Simulation summary

Calculations on Zn20Al19As18P3S20(11-1) in Cm, no. 8 with DFT (r2SCAN) yield a surface energy of 0.72 J/m2.

With r2SCAN+rVV10, we obtain for barium monoxide in P4/nmm, no. 129 a mean atomic volume of 19.8 Å³/atom.

Calculations on La2SnO(111) in C2/c, no. 15 with DFT (r2SCAN) (remark: perhaps lowered by a distortion) yield a surface energy of 0.60 J/m2.

With r2SCANh, we obtain for Ni2Pd5O12 in P2/m, no. 10 a mean atomic volume of 11.7 Å³/atom.

With the study of adsorption in HSE06 (starting from r2SCAN's structures), we obtain for Ca2Zr3O8(100) in C2/m, no. 12 an energy of fluorine adsorption with the Heyd–Scuseria–Ernzerhof (HSE06) functional of 1.96 eV.

With DFT (r2SCAN), we obtain for Hf3Ti3BBi2 in P-62m, no. 189 a B0 of 121 GPa.

Calculations on the (110) surface of LiMgOF in P4/mmm with DFT (r2SCAN) yield a surface energy of 0.26 J/m2.

With r2SCAN+rVV10, we obtain for PbSi2O6 in P-31m, no. 162 a heat of formation of -2.35 eV atom⁻¹.

With r2SCAN+U, we obtain for molybdic oxide in P31c, no. 159 a B0 of 65 GPa.

With DFT (r2SCAN), we obtain for TlRhGeSeS3 in R-3, no. 148 a density of 5.01 g/cm³, a formation energy with respect to competing phases of 35 meV atom⁻¹ and a crystal binding energy relative to isolated atoms of 3.73 eV atom⁻¹.

Calculations on LiCa4B3N6 in Im-3m, no. 229 with r2SCAN+rVV10 yield a shear modulus of 54 GPa and a Young's modulus of 136 GPa.

Calculations on BeCoRhO4 in P4122 with DFT (r2SCAN) yield a density of 6.32 g/cm³, a formation energy with respect to competing phases of 108 meV atom⁻¹ and a crystal binding energy relative to isolated atoms of 5.17 eV atom⁻¹.

Calculations on Y3Ni8Ge8 in I4/mmm, no. 139 (compare: mixture) with RPBE yield a volume V from the Hammer–Hansen–Nørskov functional (RPBE) of 16.03 Å³/atom and a ΔEf (RPBE) of -0.532 eV atom⁻¹.

With DFT (r2SCAN), we obtain for UTaC2 in P63/mmc a density of 14.27 g/cm³, a formation energy with respect to competing phases of 37 meV atom⁻¹, a crystal binding energy relative to isolated atoms of 7.73 eV atom⁻¹ and a total DOS at the Fermi energy of 0.62 per eV per atom.

Calculations on TiFeIrGa in F-43m, no. 216 with r2SCAN+rVV10 yield a heat of formation of -0.61 eV atom⁻¹.

Calculations on BaCa4Te5 in R-3m, no. 166 with r2SCAN+rVV10 yield a computed Eg of 1.71 eV.

With r2SCAN+rVV10, we obtain for Ag2SiSe3 in Cmc21, no. 36 a computed smallest direct band-gap energy Eg,dir of 1.25 eV.

Calculations on Sc3Hf2Ga3(10-10) in P63/mcm, no. 193 with DFT (r2SCAN) yield a r2SCAN E_ads(CH4, molecular) of -0.25 eV.

With DFT (r2SCAN), we obtain for Zr3C in R-3m, no. 166 a magnetic moment per atom of 0.00 μB/atom.

With a hybrid's calculation of manganese's light (HSE06 ΔSCF on r2SCAN+U's structure, scaled to measurement), we obtain for CaLu2O4 in Fd-3m, no. 227 an emission energy Eem of Mn²⁺ of 2.53 eV.

With RPBE, we obtain for Ag2MnGaSe4(110) in I-4, no. 82 (slab: large) (remark: relaxed again to a volume 8% larger than its try's) a H adsorption energy (RPBE) of -0.10 eV, a RPBE Ead(CO) of -0.19 eV and a DFT-RPBE adsorption energy of atomic hydrogen minus that of CO of 0.09 eV.

With r2SCAN+rVV10, we obtain for Ca3C12BrF in P3m1 a magnetic moment per atom of 0.00 μB/atom.

Calculations on Pd6InBi11 in Pmm2 with DFT (r2SCAN) yield a density of 10.86 g/cm³, a formation energy with respect to competing phases of 22 meV atom⁻¹, a crystal binding energy relative to isolated atoms of 3.12 eV atom⁻¹ and a total DOS at the Fermi energy of 0.39 per eV per atom.

With DFT (r2SCAN), we obtain for Na3LuF6 in Ia-3 a shear modulus of 21 GPa and a Young's modulus of 54 GPa.

Calculations on Ta4Co3Au2 in I4/mmm, no. 139 with DFT (r2SCAN) yield a B0 of 201 GPa.

Calculations on Cu2BeGeSe4 in I-42m, no. 121 with hybrid DFT (HSE06) yield a computed smallest direct band-gap energy Eg,dir of 0.88 eV, a density of 5.33 g/cm³ and a formation energy with respect to competing phases of 24 meV atom⁻¹.

With r2SCAN+rVV10, we obtain for the (100) surface of OsTeS in P213 an ionization potential (IP) of 5.02 eV.

Calculations on V2MoO8 in Cm, no. 8 with DFT (r2SCAN) yield a density of 3.71 g/cm³, a formation energy with respect to competing phases of 18 meV atom⁻¹ and a crystal binding energy relative to isolated atoms of 5.71 eV atom⁻¹.

Calculations on Mn9Al in P21, no. 4 with DFT (r2SCAN) yield a mean atomic volume of 14.2 Å³/atom.

With DFT (r2SCAN), we obtain for PdAu3 in I4/mmm, no. 139 a density of 17.21 g/cm³, a formation energy with respect to competing phases of -1 meV atom⁻¹, a crystal binding energy relative to isolated atoms of 3.68 eV atom⁻¹ and a total DOS at the Fermi energy of 0.30 per eV per atom.

With r2SCAN+U, we obtain for KMn2(PO4)3 in R-3c a B0 of 127 GPa.

Calculations on Bi3SbS6 in Pmc21, no. 26 with hybrid DFT (HSE06) yield a computed Eg of 1.87 eV.